Computed values

- ilmenite-type ZnTiO3, (0001) facet, film thickness 9.2 Å: DFT-PBEsol computed band gap Eg 3.1 eV; vs measured: bulk ZnTiO3 (R-3): band gap 3.1 eV
- InAlAsSb (R3m), (11-20) facet, film thickness 4.4 Å: DFT-PBE computed band gap Eg 1.5 eV
- trigonal Mg3Bi2, (11-20) facet, film thickness 7.1 Å: DFT-HSE06 (remark: doubtful: the step to a band edge, which was taken from another method's bands, may not hold here) computed band gap Eg 0.0 eV; vs measured: Mg3Bi2 (amorphous): band gap 0.15 eV (film)
- RuRhAl2 (P4/mmm), (110) facet, film thickness 8.5 Å: DFT-PBE computed band gap Eg 0.0 eV
- W5Mo2 (Fmmm), (100) surface, 7.9 Å film: DFT-PBEsol computed band gap Eg 0.0 eV
- In6Al2P6SbAs (Cm): LAK computed band gap Eg 1.4 eV
- WMoN (Imma), (110) facet, film thickness 6.0 Å: DFT-r2SCAN computed band gap Eg 0.0 eV
- SiO2 (P6222): HSE06@PBE computed band gap Eg 7.4 eV; vs measured: SiO2 (phase not stated): band gap 9.0 eV (300 K)
- cotunnite (PbCl2) (Pnma): GLLB-SC computed band gap Eg 6.2 eV; vs measured: band gap 4.86 eV (probably a direct gap, at an unstated temperature, from optical spectra, on microcrystals embedded in NaCl)
- SnGeSTe (Cm): HSE06@PBE computed band gap Eg 0.7 eV
- BaSi, (100)-cut slab, thickness ~7 Å, Sr replacing the outermost Ba atoms: r2SCAN+D4 computed band gap Eg 0.0 eV
- rock-salt ZnO: HSEsol computed band gap Eg 2.6 eV; vs measured: ZnO (phase not stated): band gap 3.35 eV (bulk, listed as optical band gap)
- GaAlN2 (Pmn21), (100) surface, 9.5 Å film: HSE06@PBE computed band gap Eg 3.6 eV
- BaSrIn2O5 (Cm): DFT (LDA) computed band gap Eg 0.9 eV
- PdSeO3 (P21/m), ultrathin sheet, 1L: HSE06@PBE computed band gap Eg 2.6 eV; vs measured: PdSeO3 (P21/m): optical gap 2.71 eV (nanostructure, 2 layers, UV-vis absorption)
- PdTe2 (P-3m1), (10-10) facet, film thickness 3.5 Å: DFT-PBEsol (remark: doubtful: the gap is so narrow that the bands may be crossed or inverted) computed band gap Eg 0.1 eV; vs measured: bulk PdTe2 (C6, P-3m1): band gap 0 eV (a metal, no gap)
- La2HfTiO7 (Imma): DFT-r2SCAN computed band gap Eg 3.6 eV
- W2Se3Te (Pmc21), sheet, 2 layers: PBE+D3(BJ) computed band gap Eg 1.0 eV
- Tl2ZnGeSe4 (I-42m), (100) facet, film thickness 11.9 Å: HSE06@PBE computed band gap Eg 1.1 eV
- CoNi (R-3m), (10-10) facet, film thickness 5.6 Å: WC computed band gap Eg 0.0 eV
- FeSi-type CoGe, (001) facet, film thickness 6.8 Å: DFT-PBE computed band gap Eg 0.0 eV; vs measured: bulk CoGe (P213): band gap 0 eV (metallic, no gap)
- zinc-blende CdTe (F-43m), (110) facet, film thickness 4.7 Å: PBE0@PBE computed band gap Eg 3.4 eV; vs measured: bulk CdTe (cubic, F-43m): band gap 1.44 eV (direct)
- AlN, (001) film, about 8 Å thick, with In for the outermost Al: HSE06@PBE computed band gap Eg 1.1 eV
- InGa2P3 (I-4m2), (100) surface, 3.9 Å film: HSE06@PBE computed band gap Eg 2.3 eV